Simulation summary

Task: estimate the PBE+D3(BJ) result for BaHgO2 (space group No. 166).
Answer: shear modulus (Hill average) 11.31 GPa, Young's modulus (Hill average) 31.46 GPa, elastic constant C11 60.36 GPa, elastic constant C12 27.62 GPa and elastic constant C13 39.14 GPa

Task: estimate the SevenNet-0 (machine-learned potential) result for Mg2HfSiO6 (space group No. 146).
Answer: shear modulus (Hill average) 82.17 GPa, Young's modulus (Hill average) 209.5 GPa, elastic constant C11 323.0 GPa, elastic constant C12 139.0 GPa, elastic constant C13 73.49 GPa and elastic constant C33 221.7 GPa

Q: What does rigid-ion Morse (force field) give for GeO2 (space group No. 205)?
A: The shear modulus (Hill average) is 121.7 GPa, the Young's modulus (Hill average) is 321.3 GPa, the elastic constant C11 is 461.6 GPa, the elastic constant C12 is 214.2 GPa, the elastic constant C44 is 120.5 GPa and the Poisson's ratio (Hill average) is 0.320.
In the lab, GeO2 (amorphous) shows a Poisson's ratio of 0.21. In the lab, GeO2 (amorphous, vitreous) shows a Young's modulus of 43.3 GPa (298 K). In the lab, GeO2 (rutile, P42/mnm) shows a shear modulus of 150.9 GPa (293 K, Hill average of single-crystal elastic constants, ultrasonic pulse).

Task: estimate the GFN1-xTB (tight binding) result for B1 InN.
Answer: shear modulus (Hill average) 71.58 GPa, Young's modulus (Hill average) 179.8 GPa, elastic constant C11 285.3 GPa, elastic constant C12 41.55 GPa and elastic constant C44 49.37 GPa

Q: What does DFT (r2SCAN) give for PbSi2N4 (space group No. 122)?
A: The shear modulus (Hill average) is 88.44 GPa, the Young's modulus (Hill average) is 229.6 GPa, the elastic constant C11 is 314.4 GPa, the elastic constant C12 is 144.7 GPa and the elastic constant C13 is 161.2 GPa.

Q: What does MACE-MPA-0 (machine-learned potential) give for ordered YIn0.5Ga0.5S3 (space group No. 187)?
A: The shear modulus (Hill average) is 16.03 GPa, the Young's modulus (Hill average) is 44.56 GPa, the elastic constant C11 is 81.76 GPa, the elastic constant C12 is 64.98 GPa, the elastic constant C13 is 56.38 GPa and the elastic constant C33 is 87.37 GPa.

Task: estimate the DFT-PBE result for Pb6SnSe7 (space group No. 148).
Answer: shear modulus (Hill average) 28.88 GPa, Young's modulus (Hill average) 71.97 GPa, elastic constant C11 83.64 GPa, elastic constant C12 23.21 GPa, elastic constant C13 34.72 GPa and elastic constant C33 72.17 GPa

Q: What does MEAM (force field) give for MnCoNi2 (space group No. 47)?
A: The shear modulus (Hill average) is 72.23 GPa and the Young's modulus (Hill average) is 191.4 GPa.

Q: What does AM05 give for SnO2 (space group No. 137) (same cell size and shape as ZrO2)?
A: The shear modulus (Hill average) is 46.84 GPa, the Young's modulus (Hill average) is 130.8 GPa, the elastic constant C11 is 310.1 GPa, the elastic constant C12 is 264.0 GPa and the elastic constant C13 is 103.0 GPa.
In experiments on unstrained SnO2 (P42/mnm), the Young's modulus is 263 GPa (298 K). In experiments on unstrained SnO2 (cassiterite (rutile structure), P42/mnm), the shear modulus is 101.8 GPa (298 K, isotropic average).

Q: What does MACE-MPA-0 (machine-learned potential) give for B4P2AsSb (space group Cm)?
A: The shear modulus (Hill average) is 67.76 GPa, the Young's modulus (Hill average) is 176.9 GPa, the Poisson's ratio (Hill average) is 0.305, the Vickers hardness (empirical estimate) is 10.23 GPa, the longitudinal speed of sound in a polycrystal is 7.314 km/s and the transverse speed of sound in a polycrystal is 3.871 km/s.

Task: estimate the GFN1-xTB (tight binding) result for SnSi5 (space group No. 156).
Answer: shear modulus (Hill average) 36.77 GPa, Young's modulus (Hill average) 94.92 GPa, elastic constant C11 128.1 GPa, elastic constant C12 49.82 GPa, elastic constant C13 43.12 GPa and elastic constant C33 152.8 GPa

Task: estimate the MACE-MPA-0 (machine-learned potential) result for ordered In0.125Ga0.875P0.625As0.375 (space group No. 8).
Answer: shear modulus (Hill average) 39.51 GPa, Young's modulus (Hill average) 100.8 GPa, Poisson's ratio (Hill average) 0.276, Vickers hardness (empirical estimate) 5.966 GPa, longitudinal speed of sound in a polycrystal 5.317 km/s and transverse speed of sound in a polycrystal 2.957 km/s

Q: What does MACE-MPA-0 (machine-learned potential) give for body-centered cubic V?
A: The shear modulus (Hill average) is 20.27 GPa, the Young's modulus (Hill average) is 58.67 GPa, the elastic constant C11 is 270.5 GPa, the elastic constant C12 is 142.4 GPa, the elastic constant C44 is 6.92 GPa and the Poisson's ratio (Hill average) is 0.447.
Experimentally, V (Im-3m) has a shear modulus of 47.1 GPa, a Young's modulus of 131 GPa (bcc, average modulus), a C11 of 229 GPa (single crystal, 300 K), a C12 of 119 GPa (cubic, single crystal, 293 K), a C44 of 43.2 GPa (cubic, single crystal, 300 K) and a Poisson's ratio of 0.365 (isotropic).

Q: What does PET-MAD-S 1.6 (machine-learned potential) give for Zn6Sb3As (space group R-3m)?
A: The shear modulus (Hill average) is 15.40 GPa, the Young's modulus (Hill average) is 42.33 GPa, the elastic constant C11 is 72.78 GPa, the elastic constant C12 is 42.97 GPa, the elastic constant C13 is 44.69 GPa and the elastic constant C33 is 100.1 GPa.

Task: estimate the PET-MAD-S 1.6 (machine-learned potential) result for Li2ZrWO6 (space group R3).
Answer: shear modulus (Hill average) 77.23 GPa, Young's modulus (Hill average) 190.2 GPa, elastic constant C11 209.3 GPa, elastic constant C12 53.02 GPa, elastic constant C13 76.07 GPa and elastic constant C33 238.0 GPa

Task: estimate the MACE-MPA-0 (machine-learned potential) result for ZnSnPSb (space group Pmm2).
Answer: shear modulus (Hill average) 19.78 GPa, Young's modulus (Hill average) 52.94 GPa, Poisson's ratio (Hill average) 0.338, longitudinal speed of sound in a polycrystal 3.990 km/s, transverse speed of sound in a polycrystal 1.972 km/s and elastic Debye temperature 218.4 K

Task: estimate the PET-OMAD-S (machine-learned potential) result for Si-XII.
Answer: shear modulus (Hill average) 41.56 GPa, Young's modulus (Hill average) 106.7 GPa, energy relative to the diamond structure 116.8 meV/atom, Poisson's ratio (Hill average) 0.284, Vickers hardness (empirical estimate) 6.276 GPa and longitudinal speed of sound in a polycrystal 7.217 km/s
Experimentally, Si (Fd-3m) has a shear modulus of 65 GPa (single crystal, approximate) and a longitudinal speed of sound of 9.101 km/s. Experimentally, Si (amorphous) has a Poisson's ratio of 0.22 (298 K). Experimentally, Si (cubic, Fd-3m) has a Knoop hardness of 1150 kgf/mm² (298 K). Experimentally, Si (diamond cubic, Fd-3m) has a Young's modulus of 179 GPa (298 K).

Q: What does SevenNet-l3i5+D3(BJ) (machine-learned potential) give for PI3 (space group No. 173)?
A: The shear modulus (Hill average) is 6.13 GPa, the Young's modulus (Hill average) is 15.34 GPa, the elastic constant C11 is 19.53 GPa, the elastic constant C12 is 5.94 GPa, the elastic constant C13 is 6.52 GPa and the elastic constant C33 is 15.68 GPa.

Q: What does DFT-PBEsol give for ordered CdS0.5Te0.5 (space group No. 156) (remark: doubtful)?
A: The shear modulus (Hill average) is 13.06 GPa, the Young's modulus (Hill average) is 35.95 GPa, the elastic constant C11 is 65.88 GPa, the elastic constant C12 is 42.24 GPa, the elastic constant C13 is 35.15 GPa and the elastic constant C33 is 79.20 GPa.

Task: estimate the PET-OMat-S (machine-learned potential) result for Nb3AsP2 (space group No. 44).
Answer: shear modulus (Hill average) 97.32 GPa and Young's modulus (Hill average) 246.0 GPa

Q: What does PET-OMat-S (machine-learned potential) give for hexagonal La2O3 (space group P-3m1)?
A: The shear modulus (Hill average) is 36.19 GPa, the Young's modulus (Hill average) is 98.13 GPa, the elastic constant C11 is 196.7 GPa, the elastic constant C12 is 118.0 GPa, the elastic constant C13 is 78.75 GPa and the elastic constant C33 is 125.5 GPa.

Q: What does PET-MAD-S 1.6 (machine-learned potential) give for L12 ScPd3 (space group No. 221)?
A: The shear modulus (Hill average) is 61.47 GPa, the Young's modulus (Hill average) is 160.2 GPa, the elastic constant C11 is 195.6 GPa, the elastic constant C12 is 105.6 GPa, the elastic constant C44 is 75.74 GPa and the Poisson's ratio (Hill average) is 0.303.

Q: What does DFT-PBE give for ordered CuBr0.5I0.5 (space group No. 26)?
A: The shear modulus (Hill average) is 12.91 GPa, the Young's modulus (Hill average) is 34.94 GPa and the hole mass (harmonic mean over directions) is 0.531 m_e.

Q: What does EAM (force field) give for hcp Pd (space group No. 194) (relaxed from hcp)?
A: The shear modulus (Hill average) is 35.07 GPa, the Young's modulus (Hill average) is 99.20 GPa and the energy relative to the fcc structure is 3.02 meV/atom.
When Pd (Fm-3m) is measured, the shear modulus is 44 GPa (ultrasonic pulse-echo overlap). When Pd (fcc, Fm-3m) is measured, the Young's modulus is 123 GPa.

Q: What does PET-OMat-S (machine-learned potential) give for ZnFe2HfO6 (space group No. 146)?
A: The shear modulus (Hill average) is 66.96 GPa, the Young's modulus (Hill average) is 177.5 GPa, the elastic constant C11 is 296.1 GPa, the elastic constant C12 is 146.6 GPa, the elastic constant C13 is 105.5 GPa and the elastic constant C33 is 238.2 GPa.

Task: estimate the DFT-PBEsol result for Ga3AsSb2 (space group Imm2).
Answer: shear modulus (Hill average) 33.55 GPa, Young's modulus (Hill average) 83.94 GPa, Poisson's ratio (Hill average) 0.251, Vickers hardness (empirical estimate) 5.066 GPa, longitudinal speed of sound in a polycrystal 4.280 km/s and transverse speed of sound in a polycrystal 2.468 km/s

Task: estimate the DFT (r2SCAN) result for MgZnO2 (space group Pmc21).
Answer: shear modulus (Hill average) 46.18 GPa and Young's modulus (Hill average) 124.5 GPa

Task: estimate the DFT-PBE result for beta-PbF2.
Answer: shear modulus (Hill average) 22.80 GPa, Young's modulus (Hill average) 61.50 GPa, elastic constant C11 103.8 GPa, elastic constant C12 49.80 GPa and elastic constant C44 20.35 GPa
Experiment gives it a shear modulus of 22.97 GPa (fluorite, 300 K, Hill average of single-crystal elastic constants, ultrasonic pulse), a Young's modulus of 60.6 GPa (β), a C11 of 88.8 GPa (fluorite, single crystal), a C12 of 47.2 GPa (fluorite, single crystal) and a C44 of 24.54 GPa (fluorite, single crystal).

Q: What does PET-OMat-S (machine-learned potential) give for WTa7 (space group No. 10)?
A: The shear modulus (Hill average) is 39.70 GPa, the Young's modulus (Hill average) is 111.5 GPa, the Poisson's ratio (Hill average) is 0.405, the longitudinal speed of sound in a polycrystal is 3.846 km/s, the transverse speed of sound in a polycrystal is 1.539 km/s and the elastic Debye temperature is 198.2 K.

Task: estimate the SevenNet-l3i5 (machine-learned potential) result for Pb2ScTaS6 (space group No. 12).
Answer: shear modulus (Hill average) 21.35 GPa, Young's modulus (Hill average) 57.83 GPa, Poisson's ratio (Hill average) 0.354, longitudinal speed of sound in a polycrystal 3.981 km/s, transverse speed of sound in a polycrystal 1.892 km/s and elastic Debye temperature 222.2 K

Q: What does DFT-PBEsol give for In2ScAlO6 (space group No. 187)?
A: The shear modulus (Hill average) is 71.56 GPa, the Young's modulus (Hill average) is 189.4 GPa, the elastic constant C11 is 274.6 GPa, the elastic constant C12 is 161.1 GPa and the elastic constant C13 is 115.0 GPa.

Task: estimate the PET-OMat-S (machine-learned potential) result for La2CoIn8 (space group No. 123).
Answer: shear modulus (Hill average) 30.66 GPa, Young's modulus (Hill average) 77.86 GPa, elastic constant C11 97.38 GPa, elastic constant C12 32.74 GPa, elastic constant C13 37.98 GPa and elastic constant C33 95.06 GPa